1. ZnAlInTiO6 (R3): r2SCAN+D3(BJ) (remark: doubtful) mean electron effective mass 2.39 m_e
2. GaS (R-3m), +3.38% shear strain between [1-100] and [0001]: N12-SX computed band gap 2.61 eV; vs experiment: GaS (3-layer polytype, R-3m): band gap = 2.55 eV (film, room-temperature photoluminescence)